DFT results

Calculations on CrAg3Se4 (chromium silver selenide) [P-43m, cubic] with DFT (PBEsol) yield a bulk modulus K of 24 GPa.
With HSE12, we obtain for the Ta-Ti-Mn compound TaTiMn [Imma, orthorhombic] (remark: doubtful: it relaxed to a cell whose proportions differ from the given one's by over 8%) a density of electronic states g(E) within roughly 0.2 eV on either side of the Fermi level of 0.401 states/eV per atom.
Calculations on LiCdSeI [R3m, rhombohedral] with PBEsol+D3 yield an E_form of -1.0 eV per atom.
With HISS, we obtain for SrAg2AlGe (strontium silver aluminum germanide) [Imm2, orthorhombic] a density of electronic states g(E) within roughly 0.2 eV on either side of the Fermi level of 0.336 states/eV per atom.
With r2SCAN+rVV10, we obtain for MnIr8 [I4/mmm] a magnetization M of 0.1 Bohr magnetons per atom.
With WC, we obtain for LaGa6AlN8 (lanthanum gallium aluminum nitride) [P-42m, tetragonal] an effective mass of electrons of 0.19 m_e.
Calculations on P2S3 [P21/c, monoclinic] with PET-OMat-S+D3(BJ) (machine-learned potential) (remark: without LO-TO splitting) yield a highest Γ-point phonon frequency of 501 cm⁻¹.
Calculations on LiFeF4 (lithium iron fluoride) [I-4, tetragonal] with DFT (r2SCAN) yield a mass per unit volume of 1.554 g/cm3, an average nearest-neighbour interatomic distance of 1.820 Å, a lattice parameter a of 5.930 Å, a cell parameter along the c axis of 8.435 Å and a ⟨d_NN⟩ (F site, 2-fold coordination) of 1.832 Å.
With DFT (r2SCAN), we obtain for In2GeS [I-42d, tetragonal] a minimum optical phonon frequency ω_min at the Γ point (imaginary modes negative) of 52.26 cm⁻¹.
With DFT (PBEsol), we obtain for Cd4SnSe2Te3 [R3m, rhombohedral] (on the lattice of Pb4SnSe2Te3) a computed bandgap energy of 0.0 eV.
Calculations on the Cu-Ni-Pt compound Cu2NiPt [P4/mmm, tetragonal] with DFT (PBEsol) (remark: without LO-TO splitting) yield a highest Γ-point phonon frequency of 253 cm⁻¹.
Calculations on the Nb-Mo-Co-Ru compound Nb6Mo4CoRu [I4/mmm, tetragonal] with SCAN+rVV10 yield a density of electronic states g(E) within roughly 0.4 eV on either side of the Fermi level of 0.673 states/eV per atom, a degree of spin polarisation around E_F of 10.94 % and a maximum atom-resolved spin moment of 1.655 Bohr magnetons.
Calculations on AgCu2Al2 [P3m1] with PET-MAD-S 1.6 (machine-learned potential) yield a c44 of 48.99 GPa, a ν_H of 0.284, a polycrystalline longitudinal elastic wave velocity v_l of 5.296 km/s, a polycrystalline shear wave velocity of 2.907 km/s and a θ_D from the mean sound velocity of 391.2 K.
With r2SCAN+D3(BJ)-ATM, we obtain for AgInCl3Br [P1, triclinic] a computed smallest direct gap of 2.881 eV.
With TPSS, we obtain for Ba2Cu [P-3m1] a density of electronic states g(E) within roughly 0.2 eV on either side of the Fermi level of 0.925 states/eV per atom and a Fermi-surface average of v_F of 3.805 10⁵ m/s.
With DFT (PBEsol), we obtain for t-HfO2 (remark: doubtful: two programs disagree under PBEsol) a minimum optical phonon frequency ω_min at the Γ point (imaginary modes negative) of 78.05 cm⁻¹.
With PET-MAD-S 1.6 (machine-learned potential), we obtain for Y6WO12 (yttrium tungsten oxide) [R-3, rhombohedral] (+2.4% uniaxial strain along [0001], other dimensions held) an energy relative to the unstrained structure of 6.000 meV/atom and an applied uniaxial stress (σ > 0 for tension) of 5.727 GPa.
With GW (G0W0 from HSE06), we obtain for ZnPbO3 (zinc lead oxide) [R-3, rhombohedral] a computed smallest direct gap of 1.518 eV.
With PBE0-1/3, we obtain for SrSnSeO6 [P312, trigonal] a computed bandgap energy of 6.1 eV.
With DFT (PBEsol), we obtain for Y6AsPS4 [C2/m, monoclinic] a density of electronic states g(E) within roughly 0.4 eV on either side of the Fermi level of 0.364 states/eV per atom, a G_Hill of 57.32 GPa, a Young's modulus E in the Hill approximation of 143.5 GPa, a maximum phonon frequency at Γ (simulation cell) of 309.9 cm⁻¹, an Y3AsS2–Y3PS2 mixing energy (P-3m1 endmembers as reference) of 1.041 meV/atom and a ν_H of 0.252.
Calculations on Ca2Ga2Se5 [P-3m1] with PET-MAD-S 1.6+D3(BJ) (machine-learned potential) yield a volume of 26 Å³/atom.
Calculations on In5NP4 [R3m] (-1.5% uniaxial strain along [0001]) with SevenNet-0 (machine-learned potential) yield a minimum optical phonon frequency ω_min at the Γ point (imaginary modes negative) of 36.66 cm⁻¹.
With rMS-RPBEl, we obtain for NbRu2Al [Fm-3m] (+1.6% uniaxial strain along [001]) a computed bandgap energy of 0.0 eV.
Calculations on the Zr-Ti compound ZrTi [P-3m1, trigonal] (4 + 4 superlattice) with DFT (PBEsol) yield a volume of 20 Å³/atom.
Calculations on CaBiO3 (calcium bismuth oxide) [R3, rhombohedral] with SevenNet-0 (machine-learned potential) yield a c44 of 40.13 GPa, a ν_H of 0.305, a polycrystalline longitudinal elastic wave velocity v_l of 4.528 km/s, a polycrystalline shear wave velocity of 2.398 km/s and a θ_D from the mean sound velocity of 320.6 K.
Calculations on Ti [Fm-3m, cubic] with DFT (PBEsol) yield a volume of 17 Å³/atom. In experiments on Ti (P63/mmc), the volume is 17.64 Å³/atom (diffraction).
Calculations on cubic AlN [F-43m, cubic] (at 16 GPa) with hybrid DFT (HSE06) yield a computed bandgap energy of 4.7 eV. In the lab, AlN (zincblende, F-43m) at ambient pressure shows a band gap of 5.4 eV (298 K).
Calculations on CaAl2Te2Se2 [Pnc2, orthorhombic] with TASK yield a computed smallest direct gap of 3.396 eV.
With DFT-LDA, we obtain for MgCuF4 (magnesium copper fluoride) [P21/c, monoclinic] a maximum atom-resolved spin moment of 0.717 Bohr magnetons.
Calculations on LiHf4InC2 (lithium hafnium indium carbide) [P-6m2, hexagonal] with DFT (PBEsol) yield a minimum optical phonon frequency ω_min at the Γ point (imaginary modes negative) of 34.85 cm⁻¹, a phonon-limited in-plane resistivity ρ_ab at 300 K of 19.46 μΩ·cm, a phonon-limited resistivity along the c axis at 300 K of 172.7 μΩ·cm, an electron-phonon interaction constant lambda of 0.279 and an electron mean free path λ (300 K) of 7.090 nm.
With MACE-MPA-0 (machine-learned potential), we obtain for MgY4Se7 (magnesium yttrium selenide) [Cm, monoclinic] an E_form of -1.8 eV per atom.
Calculations on CaY2P [R-3m] with DFT (PBEsol) yield a minimum optical phonon frequency ω_min at the Γ point (imaginary modes negative) of 55.22 cm⁻¹, a phonon-limited in-plane resistivity ρ_ab at 300 K of 49.35 μΩ·cm, a phonon-limited resistivity along the c axis at 300 K of 93.58 μΩ·cm, an electron-phonon interaction constant lambda of 0.272 and an electron mean free path λ (300 K) of 4.421 nm.